Q: What does PBEsol give for a neutral S vacancy (site 1 of 2) in Cd5S2SeTe2 (Cm) (30-atom cell)?
A: The computed widest gap near the Fermi level is 0.864 eV and the computed gap between filled and empty levels is 0.864 eV.

Q: What does r²SCAN give for substitutional P on the Cu site in hexagonal delafossite CuYO₂ (1 in 8)?
A: The computed widest gap near the Fermi level is 0.707 eV and the computed gap between filled and empty levels is 0.707 eV.
Experiment gives undoped CuYO2 (phase not stated) an optical gap of 3.5 eV.

Q: What does HSE06 give for a neutral Zn-on-Te antisite (site 1 of 3) in MgZn5S3Te3 (P3m1) (36-atom cell)?
A: The computed widest gap near the Fermi level is 0.470 eV and the computed gap between filled and empty levels is 0.470 eV.

Task: estimate the HSE06 result for substitutional Bi on the Ga site in alpha-Ga₂O₃ (No. 167) (1 in 16).
Answer: computed widest gap near the Fermi level 2.962 eV and computed gap between filled and empty levels 2.962 eV
In the lab, undoped Ga2O3 (α, corundum, R-3c) shows a band gap of 5.1 eV.

Q: What does HSE06 give for I substituting for Se in NaAlSe2 (C2/c) (1 in 16)?
A: The computed widest gap near the Fermi level is 2.399 eV, the computed gap between filled and empty levels is 0.710 eV, the net spin moment of the cell is 1 μB and the largest spin moment on one atom is 0.215 μB.

Q: What does HSE06 give for Si substituting for Al in In3AlAs2Sb2 (C2) (1 in 5)?
A: The computed widest gap near the Fermi level is 0.367 eV and the computed gap between filled and empty levels is 0.000 eV.

Q: What does r²SCAN give for GaScMgS₄ (No. 74)?
A: The computed widest gap near the Fermi level is 0.798 eV and the computed gap between filled and empty levels is 0.798 eV.

Task: estimate the RS-DDH result for substitutional Nb on the In site in chalcopyrite InAgS₂ (No. 122) (1 in 10).
Answer: computed widest gap near the Fermi level 0.824 eV, computed gap between filled and empty levels 0.477 eV, net spin moment of the cell 2 μB and largest spin moment on one atom 1.198 μB
Experiment gives undoped InAgS2 (chalcopyrite, I-42d) a band gap of 1.9 eV (298 K, low-temperature form).

Task: estimate the HSE06 result for neutral H in an interstitial position in NaCsSe (No. 129) (24-atom cell).
Answer: computed widest gap near the Fermi level 1.562 eV, computed gap between filled and empty levels 1.562 eV, net spin moment of the cell 1 μB and largest spin moment on one atom 0.200 μB

Task: estimate the mTASK result for Tl2PbHfS4 (C2/c).
Answer: computed widest gap near the Fermi level 2.239 eV and computed gap between filled and empty levels 2.239 eV

Q: What does HSE06 give for Cl substituting for F in Cs3SO4F (P-43m) (1 in 4)?
A: The computed widest gap near the Fermi level is 6.045 eV and the computed gap between filled and empty levels is 6.045 eV.

Task: estimate the GW (G0W0@r2SCAN) result for substitutional Te on the Se site in In₂MgSe₄ (No. 82) (1 in 20).
Answer: computed widest gap near the Fermi level 2.377 eV and computed gap between filled and empty levels 2.377 eV

Q: What does HSE06 give for substitutional Cl on the Te site (site 5 of 5) in Sn₄Ge₂STe₅ (No. 156) (1 in 20)?
A: The computed widest gap near the Fermi level is 0.277 eV and the computed gap between filled and empty levels is 0.000 eV.

Task: estimate the OFR2 result for β-AlAgO₂.
Answer: computed widest gap near the Fermi level 0.876 eV and computed gap between filled and empty levels 0.876 eV
As measured, it has a band gap of 2.83 eV.

Q: What does HSE06 give for substitutional Al on the Cd site in ordered Cd₀.₂Hg₀.₄Zn₀.₄S (No. 160) (1 in 4)?
A: The computed widest gap near the Fermi level is 1.065 eV and the computed gap between filled and empty levels is 0.000 eV.

Q: What does PBE0 give for substitutional Se on the S site (3-fold site) in AuAgS₂ (No. 14) (12.5% Se) (remark: doubtful: the k-points may have missed a band edge, or a crossing of bands)?
A: The computed widest gap near the Fermi level is 1.757 eV and the computed gap between filled and empty levels is 1.757 eV.

Task: estimate the HSEsol result for ordered Sc₀.₂₅In₀.₅Al₀.₂₅N (No. 166).
Answer: computed widest gap near the Fermi level 2.935 eV and computed gap between filled and empty levels 2.935 eV

Task: estimate the M08-HX result for substitutional C on the N site (site 4 of 6) in AlB₂N₃ (No. 6) (1 in 36) (remark: doubtful).
Answer: computed widest gap near the Fermi level 4.373 eV

Task: estimate the HSE06 result for BaSi₂ (No. 212).
Answer: computed widest gap near the Fermi level 0.400 eV and computed gap between filled and empty levels 0.400 eV
In experiments on BaSi2 (Pnma), the band gap is 1.3 eV.

Q: What does HSE06+D3(BJ) give for substitutional Si on the Ga site (site 3 of 3) in ordered In₀.₂₅Ga₀.₇₅Se (No. 186) (1 in 18) (remark: doubtful)?
A: The computed widest gap near the Fermi level is 1.172 eV.

Task: estimate the DD-RSH-CAM result for Ce substituting for Sc in thortveitite-type Sc2Ge2O7 (C2/m) (1 in 6) (remark: doubtful).
Answer: computed widest gap near the Fermi level 6.385 eV

Task: estimate the HSE06 result for a neutral Se-site vacancy (next to 1 Mo and 2 Nb) in a sheet of Mo₂NbSe₆ (27-atom cell).
Answer: computed widest gap near the Fermi level 0.829 eV, computed gap between filled and empty levels 0.261 eV, net spin moment of the cell 1 μB and largest spin moment on one atom 0.371 μB

Task: estimate the DD-RSH-CAM result for substitutional Hg on the Cd site (site 1 of 3) in ZnCd₆S₇ (No. 22) (1 in 12).
Answer: computed widest gap near the Fermi level 2.573 eV and computed gap between filled and empty levels 2.573 eV

Task: estimate the DD-r2SCANH result for substitutional S on the O site (site 4 of 4) in InLa₃O₆ (No. 36) (1 in 24).
Answer: computed widest gap near the Fermi level 4.821 eV and computed gap between filled and empty levels 4.821 eV

Task: estimate the HSE06 result for substitutional Pb on the Au site in fischesserite (AuAg₃Se₂) (1 in 4).
Answer: computed widest gap near the Fermi level 0.534 eV and computed gap between filled and empty levels 0.000 eV
Measurements on undoped AuAg3Se2 (I4132) find a band gap of 0.9 eV (powder, diffuse reflectance).

Task: estimate the HISS result for a freestanding sheet of ordered W₀.₅Mo₀.₅Se₀.₅Te₁.₅.
Answer: computed widest gap near the Fermi level 1.581 eV and computed gap between filled and empty levels 1.581 eV

Q: What does r²SCAN give for a freestanding sheet of LuOBr?
A: The computed widest gap near the Fermi level is 4.254 eV and the computed gap between filled and empty levels is 4.254 eV.

Q: What does HSE06 give for Cu₃K₂Se₄O₁₂ (No. 2) (remark: doubtful)?
A: The computed widest gap near the Fermi level is 3.264 eV.

Q: What does HSE06 give for Ni substituting for Mo (site 2 of 2) in beta-MgMoO4 (C2/m) (1 in 4)?
A: The computed widest gap near the Fermi level is 2.550 eV, the computed gap between filled and empty levels is 2.550 eV, the net spin moment of the cell is 4 μB and the largest spin moment on one atom is 0.988 μB.
As measured, MgMoO4 (C2/m) has an optical gap of 4.97 eV (the energy at which the edge's Urbach tails converge, from 100 to 500 K, by optical absorption, on a single crystal).

Q: What does r²SCAN give for substitutional In on the Zn site in ZnMg₂O₃ (No. 131) (1 in 4)?
A: The computed widest gap near the Fermi level is 2.160 eV and the computed gap between filled and empty levels is 0.000 eV.

Q: What does HLE17 give for substitutional Y on the Ca site in CaRbH₃ (No. 221) (25% Y)?
A: The computed widest gap near the Fermi level is 4.022 eV and the computed gap between filled and empty levels is 0.000 eV.

Q: What does DSH give for substitutional Be on the Zn site in ZnGaInO₄ (No. 160) (1 in 7)?
A: The computed widest gap near the Fermi level is 4.486 eV and the computed gap between filled and empty levels is 4.486 eV.
Experiment gives undoped ZnGaInO4 (R-3m) a band gap of 3.5 eV (single crystal).